| Compound | Symmetry | Case | Theory | Remark | Result | measured |
|---|---|---|---|---|---|---|
| CaAu2HfO4 | C2/c, no. 15 | - | HSE06 | - | calculated lowest direct bandgap 3.48 eV; calculated band-gap energy (incl. SOC) 3.19 eV | - |
| ordered W0.5Mo0.5O3 | R3, no. 146 | - | r2SCAN | - | calculated density 5.79 g cm⁻³; formation energy with respect to competing phases 19 meV atom⁻¹; cohesive energy of the solid 6.00 eV per atom | - |
| NaCaAlH2F4 | P321, no. 150 | - | HSE06 | - | calculated lowest direct bandgap 5.08 eV | - |
| telluropalladinite (Pd9Te4) | - | - | r2SCAN | - | cell volume per atom 18 Å³ per atom | volume = 17.66 Å³/atom (diffraction) |
| HfPdGe | F-43m | (311) surface | r2SCAN | may be polar | surface energy 2.0 J/m² | - |
| Nb4PtZn2 | Cmmm, no. 65 | (201) surface plane | r2SCAN | - | surface energy 2.2 J/m² | - |
| Ti3W | Fm-3m, no. 225 | - | r2SCAN | - | calculated density 8.23 g cm⁻³; formation energy with respect to competing phases 81 meV atom⁻¹; cohesive energy of the solid 5.45 eV per atom; density of states at the Fermi level 1.38 per eV per atom | - |
| Fe2Pt3Al | P-3m1, no. 164 | - | r2SCAN | - | heat of formation -0.5 eV per atom | - |
| Ta28HgTe4Se4 | P4mm, no. 99 | - | r2SCAN+rVV10 | - | calculated density 13.15 g cm⁻³; formation energy with respect to competing phases 33 meV atom⁻¹; cohesive energy of the solid 7.12 eV per atom; density of states at the Fermi level 0.63 per eV per atom | - |
| TaGeSi | P3212 | - | r2SCAN | - | incompressibility 179 GPa | - |
| chalcopyrite CdSiAs2 | I-42d | - | HSE06+D3 | - | calculated lowest direct bandgap 1.69 eV; calculated band-gap energy (incl. SOC) 1.64 eV; calculated density 5.24 g cm⁻³; formation energy with respect to competing phases -45 meV atom⁻¹ | band gap = 1.55 eV (chalcopyrite), band gap = 1.6 eV, density = 5.12 g/cm³ (chalcopyrite, from lattice constants) |
| In7HfV7O28(CO4) | Cm, no. 8 | - | r2SCANh | - | heat of formation -2.3 eV per atom | - |
| Na2RhF6 | P-31m, no. 162 | (10-11) surface plane | r2SCAN | - | surface energy 0.3 J/m² | - |
| HfSb2 | I4/mcm | (112) surface | r2SCAN+rVV10 | - | E_vac − EF 4.6 eV | - |
| Cd3WN4 | I-42m, no. 121 | - | HSE06 | - | calculated lowest direct bandgap 2.87 eV; calculated band-gap energy (incl. SOC) 2.03 eV | - |
| MgTe2 | P-3m1 | (0001) surface | rev-vdW-DF2 | - | E_vac − EF 5.2 eV | - |